DFT results

| compound | symmetry | case | functional | volume [Å³ per atom] | measured |
|---|---|---|---|---|---|
| Sc4CaSrO8 | F-43m, cubic | +0.75% (110) biaxial strain | PET-OMat-S (machine-learned potential) | 14.2 | - |
| Sc3SiO | Pm-3m, cubic | - | PBEsol | 15.5 | - |
| CdZn2BeTe4 | P-42m, tetragonal | - | r2SCAN | 28.6 | - |
| NiLaO4 | P-1, triclinic | [001] axis strained uniaxially by +1% | HISS | 12.8 | - |
| NbAgIn2 | P4/mmm | - | MACE-MPA-0 (machine-learned potential) | 19.6 | - |
| Al2B3N5 | R3m, rhombohedral | - | vdW-DF2 | 8.2 | - |
| BeMg3Te4 | Cm | -1.5% uniaxial strain along [010] | PBEsol | 30.0 | - |
| BiAlScLiO6 | R3, rhombohedral | [1-100] axis strained uniaxially by -3% | PBEsol | 10.8 | - |
| AlHg2AgO4 | I-42m, tetragonal | - | HISS | 14.7 | - |
| GeSi3C6 | Cm, monoclinic | at a pressure of 15 GPa | rMS-RPBEl | 9.2 | - |
| AuRb2Cl | Cmcm, orthorhombic | [010] axis strained uniaxially by -2.4% | TM | 35.0 | - |
| CaSrP | P2/m, monoclinic | - | LDA | 35.6 | - |
| Ba4SeS5 | Cm, monoclinic | - | PBEsol | 28.6 | - |
| Li2Se | Fdd2 | - | HSE06 | 17.3 | Li2Se (Fm-3m): volume = 18.05 Å³/atom (diffraction) |
| Ru3Sb2 | P-3m1 | - | HSE06 | 17.4 | - |
| Al3Ni | Cmcm, orthorhombic | - | PET-MAD-S 1.6 (machine-learned potential) | 14.4 | - |